First-principles data

DFT (PBEsol) predicts that WNbO4 [Cmmm] has a theoretical density of 8.344 g/cm3, a mean nearest-neighbour (NN) spacing of 1.990 angstrom, a cell parameter a of 6.977 angstrom, a lattice parameter b of 7.038 angstrom, a cell length c of 2.762 angstrom and a ⟨d⟩ from the W site to its 6 NNs of 2.004 angstrom.
DFT (PBEsol) predicts that ordered InP0.5As0.5 [Pm] (ε_biax = +1% in the (001) plane) has a strain energy of 1.945 meV atom⁻¹ and an average in-plane stress (σxx + σyy)/2 (tensile > 0) of 1.155 GPa.
rVV10 gives ordered SnS0.5Te0.25Se0.25 [Pm] (ε_biax = -2.4% in the (001) plane) a cell parameter a of 4.586 angstrom, a lattice parameter b of 4.123 angstrom, a cell length c of 11.88 angstrom, a theoretical density of 5.511 g/cm3, a mean nearest-neighbour (NN) spacing of 2.748 angstrom and a shortest S–neighbor distance in the first coordination shell of 2.694 angstrom.
PBEsol+D3(BJ) predicts that Mg6SeTe5 [Cmmm] (ε_biax = +2.4% in the (001) plane) has a strain energy of 9.959 meV atom⁻¹ and an average in-plane stress (σxx + σyy)/2 (tensile > 0) of 2.745 GPa.
revTPSS gives Mo6CaS8 [R-3] (remark: doubtful) a density of electronic states g(E) within roughly 0.4 eV on either side of the Fermi level of 0.449 states/eV per atom.
MACE-MPA-0 (machine-learned potential) predicts that Mo3HfN4 [P4/mmm] (remark: without LO-TO splitting) has a maximum zone-center phonon frequency (no LO-TO splitting) of 607 1/cm.
DFT (PBEsol) predicts that wurtzite aluminium arsenide has a cell parameter a of 4.009 angstrom, a cell length c of 6.587 angstrom, a theoretical density of 3.692 g/cm3 and a mean nearest-neighbour (NN) spacing of 2.458 angstrom. When AlAs (zincblende, F-43m) is measured, the density is 3.76 g/cm³.
DFT (r2SCAN) predicts that Al3P2As [P-3m1] (ε_biax = +2% in the (0001) plane) has a volume per atom of 17.2 Å³ per atom.
SevenNet-l3i5 (machine-learned potential) predicts that ordered AlAs0.5Sb0.5 [P3m1] has a C44 of 20.44 GPa, an isotropic Poisson ratio (VRH) of 0.313, a Vickers hardness (empirical model) of 3.502 GPa, a polycrystalline longitudinal sound velocity of 4.697 km/s, a shear sound speed (polycrystalline) of 2.451 km/s and a θD from elastic constants of 272.3 K.
DFT (r2SCAN) predicts that ordered MgTe0.5S0.5 [P-4m2] has a theoretical lowest direct band-gap energy E_dir of 2.274 eV.
DFT (PBE) predicts that orthorhombic beryllium silicon nitride has a volume per atom of 8.5 Å³ per atom. When it is measured, the volume is 8.36 Å³/atom (diffraction).
DFT (PBEsol) gives ordered Sn0.25Si0.75O2 [P2/m] a shortest Sn–neighbor distance in the first coordination shell of 1.989 angstrom and a largest Sn–ligand distance in the first coordination shell of 2.078 angstrom.
DFT (PBEsol) predicts that Ni [Fm-3m] has a cell parameter a of 3.462 angstrom, a theoretical density of 9.396 g/cm3 and a mean nearest-neighbour (NN) spacing of 2.448 angstrom. Experiment gives it a = 3.525 Å (cubic) and a density of 8.9 g/cm³ (cubic, 293 K).
DFT (PBE) predicts that NbZrN2 [P-6m2] has a volume per atom of 11.4 Å³ per atom.
DFT (PBE) predicts that ZnYbS2 [R-3m] (external pressure of 2 GPa) (remark: 4f levels left out) has a mh* (harmonic average over directions) of 0.526 m_0.
DFT (PBE) gives HgCdAsCl [P3m1] (external pressure of 1.5 GPa) a volume per atom of 30.2 Å³ per atom.
DFT (PBE) predicts that YNi2B2C [I4/mmm] (at 15 GPa) has a density of electronic states g(E) within roughly 0.2 eV on either side of the Fermi level of 0.458 states/eV per atom.
DFT-LDA gives stage-2 LiC12 a volume per atom of 8.3 Å³ per atom.
HSE03 gives GaAlPAs [Pmm2] (+0.5% biaxial strain in the (001) plane) a theoretical Eg of 1.90 eV.
PET-MAD-S 1.6 (machine-learned potential) gives ordered Hf0.5Zr0.5Ge0.5Si0.5O4 [I-4] (ε_[001] = -1.6%, uniaxial) a strain energy of 2.218 meV atom⁻¹ and a σ_uniaxial (tensile > 0) of -4.532 GPa.
SCAN gives ordered W0.5Mo0.5N [Pmm2] a density of electronic states g(E) within roughly 0.2 eV on either side of the Fermi level of 0.488 states/eV per atom and a Fermi velocity averaged over the Fermi surface of 5.934 10⁵ m/s.
DFT (PBEsol) predicts that NiCo2Fe [P4/mmm] (ε_biax = +0.5% in the (100) plane) has a volume per atom of 10.6 Å³ per atom.
DFT (PBEsol) gives cubic tricopper nitride (ε_[001] = -3.6%, uniaxial) a theoretical density of 6.409 g/cm3, a mean nearest-neighbour (NN) spacing of 1.865 angstrom, a shortest N–neighbor distance in the first coordination shell of 1.825 angstrom, a largest N–ligand distance in the first coordination shell of 1.906 angstrom and a strain averaged over the two transverse directions of 0.682 %. Experiment gives unstrained Cu3N (D0_9, Pm-3m) a density of 5.84 g/cm³.
SCAN predicts that HfTa2N3 [P-3m1] has a theoretical Eg of 0.00 eV.